Simulation summary

* ordered Cd0.2Hg0.8S (No. 160), biaxial ε∥ = -1.6%, (0001) plane: r2SCAN (remark: doubtful: so small a gap may close between the k-points) computed band gap 0.07 eV
* cubic magnesium peroxide, biaxial ε∥ = +1%, (110) plane: HSE06@PBE computed band gap 6.50 eV [measured: MgO2 (Pa-3): optical gap 4.41 eV (nanostructure, UV-Vis absorption)]
* Ga2AlSbAs2 (Pm): GW (G0W0@PBEsol) computed band gap 0.88 eV
* CsLuSeTe (Pmm2): PBE computed band gap 1.55 eV
* ordered Ge0.75Si0.25 (No. 8): mBJ computed band gap 1.02 eV
* NbBiCs4Cl12 (No. 166): PBE computed band gap 0.60 eV
* ordered Si0.5Ge0.5 (No. 8), biaxial ε∥ = -0.8%, (010) plane: HSE06 computed band gap 1.07 eV [measured: Si0.5Ge0.5 (alloy, amorphous): optical gap 1.43 eV (film, hydrogenated a-Si,Ge:H, about 50 at.% Ge, magnetron sputtered, Tauc plot)]
* AlGaInAs3 (No. 44): HSE06@PBE computed band gap 0.95 eV
* CsCl-type RbBr (Pm-3m): PBEsol computed band gap 4.02 eV [measured: RbBr (NaCl structure, Fm-3m): band gap 7.2 eV]
* HfSnO4 (Pmmm), on the lattice of HfTiO4: PBEsol computed band gap 2.74 eV
* NbWO4 (No. 65), biaxial ε∥ = +4.5%, (001) plane: rev-vdW-DF2 computed band gap 0.00 eV
* rhombohedral molybdenum disulfide, biaxial ε∥ = -3%, (0001) plane: PBE+D3(BJ) computed band gap 0.88 eV
* ordered MoS1.5Te0.5 (No. 164), P3m1 site ordering, fraction of unlike pairs = 5%: MS2 computed band gap 0.17 eV
* CdP4 (cadmium tetraphosphide) (No. 14), +2.25% strain along [001], no Poisson relaxation: PBE computed band gap 0.40 eV [measured: unstrained CdP4 (monoclinic, P21/c): optical gap 1.0 eV (polycrystal, 300 K, optical absorption edge)]
* CoSb3 (Im-3): WC computed band gap 0.16 eV [measured: band gap 0.23 eV (skutterudite)]
* PbTiO3 (Amm2): PBE0 computed band gap 4.09 eV
* ordered VGe0.5Si1.5 (No. 5): MS2 computed band gap 0.00 eV
* AlCl3 (aluminum chloride) (No. 221): vdW-DF-cx computed band gap 0.51 eV
* HfZr3S8 (Pmm2): revTPSS computed band gap 0.93 eV
* Ni2FeMn (No. 47), biaxial ε∥ = +2%, (100) plane: r2SCAN computed band gap 0.00 eV
* ZnCl2 (R-3m), on the lattice of NiCl2: LDA computed band gap 4.10 eV
* SnPBr (No. 156), at a pressure of 1 GPa: HSE06@PBE computed band gap 1.12 eV
* AlGaInSb3 (No. 44): HSE06@PBE computed band gap 0.88 eV
* HfTiSrBaO6 (No. 82), biaxial ε∥ = -2%, (110) plane: SCAN computed band gap 3.07 eV